Computed values

Compound, Space group, System, Method, Remark, Atomic volume [Å³ per atom], measured
Ba2LuAgO4, P4/mmm, -, GGA-PBEsol, -, 19.0, -
MgGa2SiN4, I-42m, +1.5% biaxial strain in the (001) plane, PET-MAD-S 1.6 (machine-learned potential), -, 11.1, -
Al4 Sc1 V2, #139, -, r²SCAN, -, 15.9, -
Ti3Ru3C2N4, P3m1, -, MACE-MPA-0 (machine-learned potential), -, 10.2, -
Ag2 La2 O5, #12, under biaxial strain of -3% in the (100) plane, r2SCAN+D4, -, 14.5, -
B2 V1, #194, -, GGA-PBEsol, -, 8.2, B2 V1 (P6/mmm): volume = 7.82 Å³/atom (diffraction)
delafossite CuGaO2, R-3m, -0.5% biaxial strain in the (10-10) plane, PET-OMat-S+D3(BJ) (machine-learned potential), -, 11.0, unstrained CuGaO2 (R-3m): volume = 11.32 Å³/atom (diffraction)
Fe1 Mn1 Se2, #115, -, rVV10, "doubtful: the run may have ended in a false, metastable or unconverged electronic or spin state", 18.9, -